With PET-OMat-S (machine-learned potential), we obtain for V5C4N (R-3m) a cell volume per atom of 9.0 Å3/atom.
Calculations on BeZrIrAl intermetallic (F-43m, cubic) with WC (remark: without LO-TO splitting) yield an ω_max(Γ) of 358 cm-1.
With r2SCAN meta-GGA, we obtain for In2Al2BP5 (Cm, monoclinic) (biaxial ε_∥ = -2.4%, (010) plane) a cell volume per atom of 19.7 Å3/atom.
With PBEsol+DMFT, we obtain for cobalt phosphoselenide (CoPSe) (P2_1/c, monoclinic) (biaxial ε_∥ = -1.2%, (100) plane) a largest screened d-shell local moment in the paramagnetic phase of 0.000 μB and a maximum equal-time d-shell moment of 1.304 μB.
Calculations on Ca3Mn2O7 (I4/mmm) with r²SCAN+rVV10 (remark: not the ground state; doubtful: it includes the strain energy of another functional's geometry) yield a formation energy per atom of -2.78 eV/atom.
With DFT (PBEsol), we obtain for RuFeCoGa intermetallic (P4/nmm, tetragonal) a cell volume per atom of 12.1 Å3/atom.
With AM05, we obtain for iron silicide (Fe3Si2) (R-3m, rhombohedral) a density of electronic states g(E) within roughly 0.2 eV on either side of the Fermi level of 0.738 states/eV per atom, a spin polarization P close to the Fermi level of -54.86 % and a maximum spin magnetic moment on a single atom of 1.566 μB.
Calculations on C4H21NO6 (P2_1/m, monoclinic) with r²SCAN+D3(BJ) yield a theoretical minimum direct energy gap of 5.147 eV.
With MACE-MPA-0 (machine-learned potential), we obtain for CrCo5 intermetallic (P4/mmm, tetragonal) a C44 of 141.9 GPa, a ν_H of 0.292, a v_L (polycrystal) of 6.260 km/s, a S-wave velocity of the polycrystalline material of 3.395 km/s and a Θ_D (elastic) of 509.8 K.
Calculations on TiCoNi (I4mm) (at 7.5 GPa) with MACE-MPA-0 (machine-learned potential) yield a cell volume per atom of 12.0 Å3/atom.
Calculations on Nb2CSe2 (R-3m, rhombohedral) with DFT-LDA (remark: doubtful: the average over energy may be far from the value at the Fermi level itself, and can even change the other way) yield a density of electronic states g(E) within roughly 0.2 eV on either side of the Fermi level of 0.230 states/eV per atom.
Calculations on cesium copper gold arsenide (Cs4CuAuAs2) (C2/m, monoclinic) with PET-OMAD-S (machine-learned potential) yield a cell volume per atom of 33.9 Å3/atom.
Calculations on PtCuPTe2 (Cmc21) with r2SCAN meta-GGA yield an a-axis length of 3.987 Å, a b lattice parameter of 17.34 Å, a unit-cell edge length c of 6.252 Å, a crystallographic density D_x of 8.375 g/cc and a ⟨d_NN⟩ of 2.485 Å.
Calculations on GaAlBP3 (Imm2, orthorhombic) with BLYP yield a directionally averaged hole effective mass (harmonic mean) of 0.298 m_e.
With DFT-LDA, we obtain for mercury molybdenum fluoride (HgMoF6) (Fm-3m, cubic) (remark: doubtful: it includes the strain energy of another functional's geometry) an E − E(R-3) of 160.5 meV atom⁻¹.
With MS-B86bl, we obtain for ScRh4In3 intermetallic (Pmmm, orthorhombic) (+3% axial strain in the [010] direction) a theoretical bandgap energy of 0.00 eV.
With r²SCAN+D3(BJ), we obtain for TiTeSe2 (Pm, monoclinic) (+3.6% axial strain in the [100] direction) a mean lateral strain ε_lat of -0.481 %.
Calculations on ferric arsenate (FeAsO4) (I4_1/a, tetragonal) (external pressure of 6 GPa) with SevenNet-l3i5 (machine-learned potential) yield a cell volume per atom of 9.8 Å3/atom. In the lab, FeAsO4 (P21/c) at ambient pressure shows a volume of 12.36 Å³/atom (diffraction).
Calculations on LaPtSbO6 (P-31c, trigonal) with DFT (PBEsol) yield a theoretical bandgap energy of 2.38 eV.
With DFT (PBEsol), we obtain for CoAg2Cu2 (I4/mmm) (remark: without LO-TO splitting) an ω_max(Γ) of 250 cm-1.
Calculations on strontium lanthanum vanadium oxide (SrLaVO4) (Fmm2, orthorhombic) with HSE06 hybrid DFT yield a maximum spin magnetic moment on a single atom of 1.575 μB.
With DFT-LDA, we obtain for Mg2Cu (P-3m1) a formation energy per atom of 0.16 eV/atom. Experimentally, Mg2Cu (Fddd) has a formation enthalpy of -28.65 kJ/mol, or -0.09898 eV/atom (calorimetry).
With HSE06 hybrid DFT, we obtain for Ag4B4TeSSe6 (P1) an a-axis length of 5.694 Å, a b lattice parameter of 6.009 Å, a unit-cell edge length c of 10.49 Å, a crystallographic density D_x of 5.999 g/cc and a ⟨d_NN⟩ of 2.196 Å.
Calculations on C9H5N (P-1, triclinic) (external pressure of 1.5 GPa) with AK13 (remark: doubtful) yield a directionally averaged hole effective mass (harmonic mean) of 4.642 m_e.